DFT results

* zinc-blende chromium antimonide in #216: PET-OMat-S (machine-learned potential) formation energy per atom 0.61 eV atom⁻¹ [measured: CrSb (P63/mmc): formation enthalpy -6 kJ/mol (give or take 0.028, at 298 K, by direct synthesis calorimetry)]
* PtSn3P2 in #1: PBEsol density of states N(E) averaged over approximately EF ± 0.4 eV 0.181 states/eV per atom
* ordered GeS0.5Se0.5, 2D form, -1% in-plane biaxial strain: PBE hole eff. mass (directional harmonic avg.) 0.140 m_0
* ordered Sn0.3Si0.2Ge0.5 in #160, +1.6% uniaxial deformation along [0001]: r2SCAN mean atomic volume 26.1 Å³ per atom
* macedonite (PTO): PBEsol (remark: doubtful) unit-cell parameter c 4.263 Å [measured: a = 3.904, c = 4.152 Å (tetragonal perovskite, 300 K)]
* SrNi9As2P3 in P63/mmc: PBE formation energy per atom -0.59 eV atom⁻¹
* β-bismuth trifluoride: PBEsol mean atomic volume 13.3 Å³ per atom [measured: BiF3 (Fm-3m): volume 12.09 Å³/atom (295 K, diffraction)]
* hübnerite (manganese tungstate), biaxially strained by +4.5% in the (100) plane, cell otherwise fixed: SevenNet-0 (machine-learned potential) strain-induced change in total energy 38.38 meV per atom, mean in-plane normal stress in the tension-positive convention 9.916 GPa
* MgMn6Ga6 in #191: PBEsol formation energy per atom -0.07 eV atom⁻¹
* MgSiNSb in #156, +2% [0001] uniaxial strain, lateral dimensions fixed: SevenNet-0+D3(BJ) (machine-learned potential) (remark: doubtful: it relaxed to a cell whose proportions differ from the given one's by over 8%; without LO-TO splitting) top zone-centre optical mode 814 cm⁻¹
* CdZnSSe in R3m: PBEsol theoretical density 5.109 g/cm3, ⟨dNN⟩ 2.428 Å, unit-cell parameter a 4.032 Å, unit-cell parameter c 80.00 Å, mean bond length between the Cd site and its 4 nearest neighbours 2.545 Å
* ahrensite (iron orthosilicate): PBE theoretical energy gap 0.00 eV
* ordered NbW0.5Mo0.5Se4 in #25, -1.5% uniaxial deformation along [001]: r2SCAN+D3(BJ) (remark: doubtful: the average over energy may be far from the value at the Fermi level itself, and can even change the other way) density of states N(E) averaged over approximately EF ± 0.4 eV 0.433 states/eV per atom
* CdPbO2 in #99: rev-vdW-DF2 formation energy per atom -1.03 eV atom⁻¹
* BeZn3Te4 in #8: PBE unit-cell parameter a 14.83 Å, unit-cell edge length b 8.559 Å, unit-cell parameter c 7.407 Å, theoretical density 5.365 g/cm3, ⟨dNN⟩ 2.558 Å, conventional unit cell angle β 109.6 °
* NaInBr4 in #166: revPBE (remark: doubtful: it includes the strain energy of another functional's geometry) formation energy per atom -0.87 eV atom⁻¹